First-principles data

When CaCuP [P63/mmc] is calculated with revPBE+D3(BJ), the calculated band gap is 0.00 eV. In experiments on CaCuP (hexagonal, planar Cu-P sheets, P63/mmc), the band gap is 0.9 eV (film, optical transmission and reflection).

We ran r2SCAN on the (11-20) surface of NiAl6 [R-3m] (5.6 Å film) (remark: doubtful: it includes the strain energy of another functional's geometry) and found that its surface energy is 1.22 J/m².

When the (001) surface of orthorhombic Ni2Pt [Immm, no. 71] (11.6 Å thick film) is calculated with MEAM (force field), the surface energy is 1.71 J/m².

When the (110) surface of zinc-blende GeSi (7.8 Å layer with hydrogen surface passivation) is calculated with PW91, the electron affinity is 3.39 eV.

We ran RPBE on the (10-10) surface of MgLiP [P-62m] (5.7 Å film) and found that its electron affinity is 3.39 eV.

We ran HSEsol on the (010) surface of monoclinic HfO4Ti [P2_1/m, no. 11] (3.6 Å thick film) (remark: doubtful: the cells may differ in a second way, such as a distortion that only some of them made, so their differences needn't come from the stated change) and found that its calculated band gap is 5.34 eV. As measured, HfO4Ti (orthorhombic, Pbcn) has an optical gap of 3.42 eV (nanostructure, nanocrystalline sputtered film, allowed indirect transition, optical transmission).

We ran r2SCAN on Ge_i[0] in trigonal Ge3Si4Sn [P3m1, no. 156] (32 atoms per supercell) and found that its density of states within about 0.4 eV of the Fermi level is 0.124 states/eV per atom.

When the (0001) surface of low quartz (O2Si) (5.5 Å thick film) is calculated with HSE06@PBE, the electron affinity is 4.21 eV. Experiment gives O2Si (phase not stated) an electron affinity of 0.9 eV.

When tetragonal O2TeY2 [I4/mmm, no. 139] is calculated with SCAN, the calculated widest gap near the Fermi level is 1.384 eV and the calculated gap between filled and empty levels is 1.384 eV.

We ran PBE on the (10-10) surface of MgZnO2 [R-3m] (4.3 Å film) and found that its ionization energy is 4.03 eV.

When Sn_Ge[0] (site 1 of 7) in trigonal Ge7SiSn4 [P3m1, no. 156] (relative to the pure elements, supercell of 36 atoms) is calculated with LDA, the formation energy is 0.27 eV.

We ran PBEsol on Mg_Ag in tetragonal Ag2O [P4_2/nnm, no. 134] ((001)-oriented, in-plane biaxial strain of -0.8%, 1 of 16 sites doped) and found that its substitution energy is -2.90 eV.